DFT results

| Formula | Symmetry | System | Functional | Remark | Result | measured |
|---|---|---|---|---|---|---|
| Ti2N2O | Cmc21 | - | LDA | doubtful: it includes the strain energy of another functional's geometry | E_f -2.03 eV per atom | - |
| In2AlGaNSb3 | Pmm2 | - | LDA | - | E_f 0.01 eV per atom | - |
| ScNi2Al | P63/mmc | - | PBEsol | - | softest optical mode frequency at q = 0 (negative if unstable) 110.3 cm^-1; ρ_ab (phonon-limited, 300 K) 19.94 μΩ-cm; phonon resistivity ρ_ph parallel to c at T = 300 K 30.33 μΩ-cm; e-ph coupling constant 0.437; electron mean free path at 300 K 4.726 nm | - |
| CuC2N2S2 | P-1 | - | vdW-DF-C09 | doubtful: the cells may be in different spin or electronic states, so their differences needn't come from the stated change | calculated energy band gap 0.00 eV | band gap 1.3 eV (triclinic chain structure, powder, diffuse reflectance) |
| Ag2ZnSnTe4 | I-4 | - | LDA | - | softest optical mode frequency at q = 0 (negative if unstable) 32.08 cm^-1 | - |
| Sc2V2O7 | C2/m | - | HSE06 | - | calculated energy band gap 1.29 eV | - |
| VW2 | C2/m | - | r²SCAN | - | calculated energy band gap 0.00 eV | - |
| FeCoB2 | Imm2 | keeping the FeRuB2 lattice | HSE06 | - | average DOS within approximately ±0.2 eV of the Fermi level 0.163 states/eV per atom; spin polarization near the Fermi level 93.64 %; maximum site-projected spin moment 2.193 μB | - |
| ScRhAu2 | P4/mmm | +3% [110] uniaxial strain, lateral dimensions fixed | HSE06 | - | calculated energy band gap 0.00 eV | - |
| TiTa2CN2 | P-3m1 | - | PBEsol | - | cell volume per atom 10.3 Å³ per atom | - |
| half-Heusler ScPtSb | F-43m | - | HSE06 | - | calculated lowest direct bandgap 1.292 eV | - |
| Na2MgGeTe4 | I-42m | - | SCAN | - | calculated energy band gap 0.55 eV | - |